Cs2RbCuS2 [P4_2/mnm] by r²SCAN+rVV10 -> crystallographic density D_x 3.46 g/cc, energy above the convex hull of competing phases 89 meV/atom, energy of cohesion 3.11 eV atom⁻¹
aurous iodide (AuI) [P4_2/ncm] by r²SCAN+D4 -> crystallographic density D_x 8.19 g/cc, energy above the convex hull of competing phases -10 meV/atom [lab value: density 8.25 g/cm³ (tetragonal)]
SrCaN [R3m] by optB86b-vdW -> ΔE_f -0.79 eV atom⁻¹
CaSb2S3I2 [C2/m] by r²SCAN+rVV10, averaged at 300 K -> direction-averaged hole mass 2.79 m_0
InPaO4 [R-3m] by r2SCAN meta-GGA -> crystallographic density D_x 9.04 g/cc, energy of cohesion 6.31 eV atom⁻¹
LaRu [Pnma] by r2SCAN meta-GGA -> V/N 25.6 Å³/atom
Sc2TcCu [Fm-3m] by r2SCAN meta-GGA -> crystallographic density D_x 6.24 g/cc, energy above the convex hull of competing phases 26 meV/atom, energy of cohesion 4.79 eV atom⁻¹, N(E_F) 0.48 per eV per atom
α-aluminum(III) oxide by r2SCAN meta-GGA (remark: without LO-TO splitting) -> maximum zone-center phonon frequency (no LO-TO splitting) 758 cm-1 [lab value: highest zone-centre phonon 751 cm⁻¹ (corundum, ceramic, Raman backscattering)]
CsLi2Cl3 [Imm2] by r2SCAN meta-GGA -> V/N 25.4 Å³/atom
Rb2HgTe2 [Ibam] by r²SCAN, of the electrons alone, at long wavelengths -> linear birefringence 0.351, RI 2.233
Ta3Mo3BeSn2 [P-62m] by r2SCAN meta-GGA -> ΔE_f -0.04 eV atom⁻¹
TaNbC2 [P6_3/mmc] by r2SCAN meta-GGA -> ρ_ph(300 K) along the best-conducting direction (r2SCAN) 38.89 uOhm cm, resistivity ratio of the least conductive to the most conductive direction at the r2SCAN level 1.18, phonon contribution to the resistivity at 77 K (Ziman formula, r2SCAN meta-GGA) 5.63 uOhm cm, temperature coefficient of the phonon-limited resistivity at room temperature in r2SCAN 0.41 % per K, Drude relaxation time at room temperature 8.5 fs, Drude plasma frequency calculated with r2SCAN 3.64 eV
SrCaPd [Pnma], wavelength: 633, thickness: 10 by DFT (PBE) -> chroma C* 17, flat-surface absorptance averaged over the solar spectrum 41 %, T_vis (daylight, 10 nm thick film) 48 %, width of the photon-energy interval showing hyperbolic behaviour 0.00 eV, reflectance difference between polarizations at 633 nm 4 points
TaFeSb [P63mc] by r2SCAN meta-GGA -> largest atomic magnetic moment 1.87 μ_B, spontaneous magnetization 0.00 T, absolute value of the spin polarization at E_F 0.0 %, energetic preference for ferromagnetism over the lowest-lying alternative ordering -12 meV per magnetic atom
CeRhPN [P4/nmm] by r2SCAN meta-GGA -> crystallographic density D_x 7.31 g/cc, energy above the convex hull of competing phases -2 meV/atom, energy of cohesion 5.76 eV atom⁻¹, N(E_F) 0.57 per eV per atom
KTlZr2Te4 [R-3m] by r2SCAN meta-GGA -> ΔE_f -0.97 eV atom⁻¹